Simulation summary

When MnPdGe (P-62m) is measured, the net moment is 1.17 μB/atom (at 6 K). PBE gives MnPdGe (space group P-62m) a magnetic moment of 1.09 μ_B/atom.
As measured, bulk LiBr (rock salt, Fm-3m) has a band gap of 7.6 eV (mostly low-temperature values). HSE06@PBE predicts that rock-salt lithium bromide(001) surface (space group Fm3̄m, no. 225) (16.5-Å-thick slab) has a calculated Eg^dir of 6.008 eV.
r2SCAN predicts that a neutral Sn vacancy (next to 6 Te) in Sn2GeSeTe2 (space group P3m1) (24-atom cell) has a calculated largest Eg near the Fermi energy of 0.631 eV and a calculated occupied-unoccupied gap of 0.000 eV.
r²SCAN+D4 gives CsNC(010) surface (space group Amm2, no. 38) (8.6-Å-thick slab) an ionization potential (IP) of 5.97 eV.
Experiment gives SnSe2 (CdI2 type (C6), P-3m1) a smallest direct gap of 1.62 eV (direct transition, optical absorption). HSE06@PBE predicts that stannic selenide (space group I4̄2d, no. 122) has a calculated Eg^dir of 1.818 eV.
PET-OMat-S (machine-learned potential) gives H incorporated on the C sublattice in Si₄GeC₃ (space group P4̄3m, no. 215) (substituted fraction x = 1/12) a substitutional energy of -0.88 eV.
PBE+D3(BJ) gives HfZrTaSe6 (space group Cm) a lattice parameter a of 13.68 angstrom, a unit-cell edge length b of 3.616 angstrom, a lattice parameter c of 8.731 angstrom, a mass density of 7.422 g/cm³, a mean nearest-neighbour distance of 2.627 angstrom and a cell angle beta (conventional cell) of 106.7 °.
Experimentally, SnS2 (2H polytype, hexagonal layered, P-3m1) has an ionisation energy of 6.44 eV (single crystal, (001) face, 300 K, XPS valence band and secondary electron cut-off). PBE gives stannic sulfide(001) surface (space group Fd3̄m, no. 227) (5.3-Å-thick slab) an ionization potential (IP) of 5.94 eV.
rev-vdW-DF2 gives WSnS₂Se₂ (space group P3m1, no. 156) an electronic density of states near the Fermi level (within about 0.4 eV) of 0.255 states/eV per atom.
PBEsol predicts that the (010) surface of Si2CGe (space group Cm) (6.9 Å film) has a mean nearest-neighbour distance of 2.004 angstrom, a slab thickness between the outermost nuclei of 6.932 angstrom and a shortest nearest-neighbor distance of 1.799 angstrom.
PBEsol gives Mg₂Sn₃O₈(100) surface (space group C2/m, no. 12) (4.9-Å-thick slab) an ionization potential (IP) of 6.06 eV.
As measured, GaAs (zinc-blende, F-43m) has a surface energy of 0.86 J/m² ((110) face). rSCAN predicts that gallium monoarsenide(0001) surface (space group R3̄m, no. 166) (13.3-Å-thick slab) has a surface energy σ of 1.30 J m⁻².
When SiC (hexagonal, P63mc) is measured, the mean surface energy is 3 J/m². PBE gives B1 carborundum(001) surface (16.2-Å-thick slab) a surface energy σ of 1.29 J m⁻².
In experiments on bulk GeS (Pnma), the smallest direct gap is 1.7 eV (single crystal, 20 K, photoreflectance). HSE06@PBE predicts that a 2D sheet of orthorhombic germanium(II) sulfide (N = 4 layers) has a calculated Eg^dir of 1.960 eV.
As measured, Ni (Fm-3m) has a mean surface energy of 2.28 J/m² (crystal-vapor). CHGNet 0.3.0 (machine-learned potential) predicts that hexagonal close-packed nickel(0001) surface (12.1-Å-thick slab) has a surface energy σ of 1.71 J m⁻².
PET-OMat-S (machine-learned potential) gives a neutral Zr vacancy in zirconium(III) nitride (space group P6₃/mmc, no. 194) (36-atom host supercell, N-rich regime) an E_form of 0.46 eV.
PBE+D3(BJ) gives a sheet of WMoSe4 (space group Pmmn) (1 layer) a cleaving energy of 0.56 J m⁻².
MACE-MPA-0 (machine-learned potential) gives BaPbCaWO₆ (space group I4̄, no. 82) an average volume per atom of 15.1 Å^3/atom.
PBEsol gives rutile vanadium(IV) oxide(001) surface (space group P4₂/mnm, no. 136) (4.2-Å-thick slab) an electronic density of states near the Fermi level (within about 0.2 eV) of 0.365 states/eV per atom, a spin polarization around the Fermi energy of 97.76 % and a max. atomic spin moment ms of 0.759 Bohr magnetons.
r²SCAN+D3(BJ)-ATM+SOC predicts that B₂Te₅(100) surface (space group I4/m, no. 87) (8.0-Å-thick slab) (remark: doubtful: it includes the strain energy of another functional's geometry) has a surface energy σ of 0.29 J m⁻².
r2SCAN predicts that a 2D sheet of Ga₂TeS (remark: doubtful) has an ionization potential (IP) of 5.07 eV.
PBE predicts that the (110) surface of rock-salt SrTe (space group Fm-3m) (11.9 Å film) has a surface energy σ of 0.58 J m⁻².
PBEsol predicts that Mo₆CoNiB₆ (space group C2/m, no. 12) has a ΔEf of -0.57 eV per atom.
PBE gives a neutral C interstitial in face-centered cubic hafnium metal (27-atom supercell) an electronic density of states near the Fermi level (within about 0.4 eV) of 1.343 states/eV per atom.
SevenNet-0 (machine-learned potential) gives Ga₂AlP₂As (space group Cm, no. 8) an arithmetic mean of the Voigt and Reuss shear moduli of 32.21 GPa and a Hill Young's modulus EH of 84.54 GPa.
PBEsol gives the (11-20) surface of Pd2AgSn2 (space group P3m1) (4.4 Å film) a mean nearest-neighbour distance of 2.705 angstrom, a slab thickness between the outermost nuclei of 2.425 angstrom and a shortest nearest-neighbor distance of 2.676 angstrom.
PBEsol gives Co₂PtNiAl₄(110) surface (space group P4/mmm, no. 123) (4.0-Å-thick slab) a workfunction of 4.87 eV.
PBEsol predicts that the (110) surface of FePt2Ni (space group Pmmm) (8.6 Å film) has a workfunction of 5.32 eV.
HSE06+D3(BJ) predicts that Cs2SnI6 (space group Fm-3m) has a calculated Eg^dir of 0.707 eV.
PET-OMat-S (machine-learned potential) gives MgCdZn₂S₄(010) surface (space group Cm, no. 8) (5.9-Å-thick slab) a surface energy σ of 0.40 J m⁻².
r2SCAN gives Hf3ZrO8 (space group I-42m) (remark: doubtful: it includes the strain energy of another functional's geometry) a ΔEf of -3.85 eV per atom.
PW91 predicts that Ge incorporated on the As sublattice in CuAu-ordered GaAlAs₂ (substituted fraction x = 1/16) has a calculated largest Eg near the Fermi energy of 0.954 eV and a calculated occupied-unoccupied gap of 0.000 eV.